LiVCl3 (space group P6322) / r2SCAN+U+rVV10 / mean atomic volume 19.7 Å3/atom
AgHg4O4I (space group Cc) / r2SCAN+rVV10 / mean atomic volume 19.7 Å3/atom
CeRu2B2 (space group I4/mmm) / r2SCAN / mean atomic volume 15.4 Å3/atom; vs experiment: CeRu2B2 (F222): volume = 14.73 Å³/atom (diffraction)
LiYB4 (space group Cmmm, #65) / PBE / mean atomic volume 10.2 Å3/atom
TlMo3S3 (space group P63/m) / r2SCAN+rVV10 / mean atomic volume 20.5 Å3/atom
NaSbO3 (space group Cmcm, #63) / r2SCAN / mean atomic volume 11.8 Å3/atom; vs experiment: NaSbO3 (R-3): volume = 12.92 Å³/atom (diffraction)
RbScF4 (space group P4/mmm, #123) / r2SCAN+rVV10 / mean atomic volume 17.7 Å3/atom
PbSn(BO3)2 (space group R-3, #148) / r2SCAN+U / mean atomic volume 12.1 Å3/atom
Rb2ScF5 (space group P4/mmm) / r2SCAN+rVV10 / mean atomic volume 19.6 Å3/atom
RaReO3 (space group Pm-3m, #221) / r2SCAN / mean atomic volume 13.7 Å3/atom
TcO(SeO3) (space group C2/m, #12), spin-paired calculation / r2SCAN+rVV10 / mean atomic volume 11.9 Å3/atom
Y3Mn5O12 (space group Pm) / r2SCAN / mean atomic volume 10.8 Å3/atom
K2TlCl3 (space group Cmcm, #63) / r2SCAN+rVV10 / mean atomic volume 30.1 Å3/atom
RbReF5 (space group C2/m, #12) / r2SCAN / mean atomic volume 15.9 Å3/atom
GeH2Cl2 (space group Cmc21, #36) / rev-vdW-DF2 / mean atomic volume 21.7 Å3/atom
CaMn2PtO6 (space group Cmmm) / r2SCAN+U / mean atomic volume 10.9 Å3/atom